compound	space group	system	lab value	method	remark	result
monoclinic S1 Te2 Zr1	No. 11	-	-	r2SCAN+D4	-	shear modulus 13 GPa; Young's modulus 33 GPa
rhombohedral C3 Ga1 Hf1 In1 Ti4	No. 160	-	-	DFT-r2SCAN	-	magnetic moment 0.00 μB per atom
cubic magnesium wolframate	No. 215	-	MgWO4 (P2/c): volume = 10.98 Å³/atom (diffraction)	r2SCAN+U	-	volume 13.5 Å³ per atom
hexagonal Au2 Ba1 Pd3	No. 191	-	-	DFT-r2SCAN	-	formation energy -0.53 eV per atom
cubic Bi3 K8 O24 Ta5	No. 221	-	-	DFT-r2SCAN	-	shear modulus 115 GPa; Young's modulus 282 GPa
VF2	Pmn21	temperature: 300	-	r2SCAN+U	without scattering by spins	lattice thermal conductivity in its best direction at 300 K by the Boltzmann equation in r2SCAN+U 14.46 W/(m K); mean lattice thermal conductivity with one isotope of each element at 300 K by the Boltzmann equation in r2SCAN+U 7.60 W/(m K); lattice thermal conductivity along a at 300 K by the Boltzmann equation in r2SCAN+U 14.46 W/(m K); lattice thermal conductivity along b at 300 K by the Boltzmann equation in r2SCAN+U 3.07 W/(m K); lattice thermal conductivity along c at 300 K by the Boltzmann equation in r2SCAN+U 5.24 W/(m K)
tetragonal silicon monophosphide	No. 87	temperature: 300, carriers: holes, doping: 19	-	DFT-r2SCAN	-	ratio of the best axis's peak power factor with holes at 300 K by AMSET to the worst axis's at that doping 4.6; peak figure of merit with holes at 300 K for an assumed lattice 0.41; holes' deformation potential 1.7 eV; electronic permittivity, as AMSET was given it 9.0; static permittivity, as AMSET was given it 10.1
cubic Ba1 F48 Ga6 K8 Mg16	No. 225	-	-	DFT-r2SCAN	-	volume 12.8 Å³ per atom
rhombohedral ordered Bi2Te2.5S0.5	No. 166	-	-	r2SCAN+rVV10	-	bulk modulus 30 GPa
triclinic Cu3 Nb2 O8	No. 2	-	-	r2SCAN+U	-	formation energy -1.98 eV per atom
Zn2AlPN4	I-4	-	-	DFT-r2SCAN	-	volume 10.4 Å³ per atom
orthorhombic Ni5 Si3	No. 38	-	-	DFT-r2SCAN	-	volume 11.7 Å³ per atom
monoclinic As1 La2 Li1 O6	No. 13	-	-	DFT-HSE06	-	calculated least direct gap 5.78 eV
triclinic La1 S4 Sb1 Tl2	No. 1	no spin	-	r2SCAN+rVV10	-	calculated least direct gap 1.36 eV
W2GeSi3	P4mm	-	-	DFT-HSE06	-	calculated band gap 0.00 eV
monoclinic O6 Pb1 Sr2 Ti1	No. 14	-	-	DFT-r2SCAN	-	magnetic moment 0.00 μB per atom
CdZnS2	P3m1	temperature: 300	-	Boltzmann equation in PET-MAD, on a structure that the potential relaxed and DFT didn't	-	mean lattice thermal conductivity at 300 K by the Boltzmann equation in a learned potential 6.20 W/(m K); lattice thermal conductivity in its best direction at 300 K by the Boltzmann equation in a learned potential 6.53 W/(m K); lattice thermal conductivity in its worst direction at 300 K by the Boltzmann equation in a learned potential 5.55 W/(m K); ratio of the best direction's lattice thermal conductivity to the worst's at 300 K by the Boltzmann equation in a learned potential 1.18; mean lattice thermal conductivity with one isotope of each element at 300 K by the Boltzmann equation in a learned potential 6.42 W/(m K); mean width of the phonons, as a share of their frequency, at 300 K by the Boltzmann equation in a learned potential 1.95 %
cubic ordered ZnTe0.75Se0.25	No. 215	temperature: 300, grain: 50	-	Boltzmann equation in r2SCAN+rVV10	-	mean lattice thermal conductivity at 300 K by the Boltzmann equation in r2SCAN 13.15 W/(m K); lattice thermal conductivity in its worst direction at 300 K by the Boltzmann equation in r2SCAN 13.15 W/(m K); ratio of the best direction's lattice thermal conductivity to the worst's at 300 K by the Boltzmann equation in r2SCAN 1.00; mean width of the phonons, as a share of their frequency, at 300 K by the Boltzmann equation in r2SCAN 1.03 %; share of the lattice thermal conductivity that is tunnelling between modes at 300 K by the Boltzmann equation in r2SCAN 1.67 %; mean lattice thermal conductivity in r2SCAN with dispersion forces at 300 K in grains of 50 nm 4.3 W/(m K)
rhombohedral Al1 Li1 Ni3 O8	No. 166	-	-	r2SCAN+U	-	volume 9.4 Å³ per atom
tetragonal In11 S16	No. 115	-	-	isotropic Eliashberg theory in r2SCAN	-	superconducting temperature by isotropic Eliashberg theory 1.1 K
orthorhombic silicon(II) sulfide	No. 36	-	-	r2SCAN+D4	-	lattice thermal conductivity along a at 300 K by the Boltzmann equation in r2SCAN 16.34 W/(m K); lattice thermal conductivity along b at 300 K by the Boltzmann equation in r2SCAN 0.98 W/(m K); lattice thermal conductivity along c at 300 K by the Boltzmann equation in r2SCAN 13.98 W/(m K); share of the heat-carrying phonons' scattering that is by four-phonon collisions at 300 K by the Boltzmann equation in r2SCAN 22.7 %; free path beyond which half of the heat is carried at 300 K by the Boltzmann equation in r2SCAN 18.2 nm; mean lattice thermal conductivity with one isotope of each element at 300 K by the Boltzmann equation in r2SCAN 10.56 W/(m K)
tetragonal Bi2 F2 Hf1 O4	No. 139	-	-	DFT-HSE06	-	formation energy -2.35 eV per atom
orthorhombic Al2 O2 Se1	No. 36	-	-	r2SCAN+rVV10	-	density 3.57 g/cm³; energy above competing phases 102 meV/atom; cohesive energy 5.65 eV/atom
cubic Ir1 Sc1 Te1	No. 216	-	-	DFT-r2SCAN	-	magnetic moment 0.00 μB per atom